With DFT-r2SCAN, we obtain for NdV₂O₉I in Pbcm, No. 57 a high-frequency dielectric constant ε∞ of 4.22, a minimum optical vibrational frequency of 45 1/cm, a highest zone-centre phonon wavenumber with the longitudinal-optical (LO) correction of 1025 1/cm, a refractive index for light polarised along the slowest principal axis of 2.12 and a maximum principal value of the vanadium Born effective charge tensor of 5.98 e.
Calculations on BiTeI in F4̄3m, No. 216 with DFT-r2SCAN yield a high-frequency dielectric constant ε∞ of 8.53. In the lab, BiTeI (P3m1) shows an electronic permittivity of 19 (in the basal plane).
Calculations on vacancy-ordered double perovskite SnCs₂Br₆ in Fm3̄m, No. 225 with DFT-r2SCAN yield a high-frequency dielectric constant ε∞ of 3.38.
Calculations on NbTiLuO₆ in Imm2, No. 44 with DFT-HSE06 yield a high-frequency dielectric constant ε∞ of 6.24, a frequency of the lowest Γ-point optical mode of -242 1/cm and a highest zone-centre phonon wavenumber with the longitudinal-optical (LO) correction of 729 1/cm.
With DFT-r2SCAN, we obtain for SnS in P6₃mc, No. 186 a high-frequency dielectric constant ε∞ of 11.19. As measured, SnS (Pnma) has an electronic permittivity of 14 (single crystal, along c, 300 K, oscillator fit to polarised far-infrared reflectivity).
With DFT-HSE06, we obtain for PbCsF₃ in R3c, No. 161 a high-frequency dielectric constant ε∞ of 2.62, a minimum optical vibrational frequency of 50 1/cm and a maximum phonon frequency ω_max of 401 1/cm.
Calculations on SmVO4 in I41/a with DFT-r2SCAN yield a high-frequency dielectric constant ε∞ of 4.56, a frequency of the lowest Γ-point optical mode of 116 1/cm, a highest zone-centre phonon wavenumber with the longitudinal-optical (LO) correction of 920 1/cm and an average polar-mode frequency ⟨ω⟩ of 192 1/cm.
With DFT-r2SCAN, we obtain for HfCsF₅ in Cmm2, No. 35 a high-frequency dielectric constant ε∞ of 2.30, a frequency of the lowest Γ-point optical mode of -66 1/cm and a highest zone-centre phonon wavenumber with the longitudinal-optical (LO) correction of 639 1/cm.
With DFT-r2SCAN, we obtain for BaSiO₃ in Cmc2₁, No. 36 a high-frequency dielectric constant ε∞ of 2.85, a frequency of the lowest Γ-point optical mode of 29 1/cm, a highest zone-centre phonon wavenumber with the longitudinal-optical (LO) correction of 1068 1/cm and an average polar-mode frequency ⟨ω⟩ of 80 1/cm.
With DFT-r2SCAN, we obtain for NaSnN in P63mc a high-frequency dielectric constant ε∞ of 7.44, a minimum optical vibrational frequency of 20 1/cm, a highest zone-centre phonon wavenumber with the longitudinal-optical (LO) correction of 540 1/cm and a vibrational frequency of sodium moving in phase with its own copies of 171 1/cm.
Calculations on CsBiCl2F2 in Cmcm with DFT-r2SCAN yield a high-frequency dielectric constant ε∞ of 3.10.
Calculations on Bi₂YO₃Cl₃ in Pmmn, No. 59 with DFT-r2SCAN yield a high-frequency dielectric constant ε∞ of 4.83.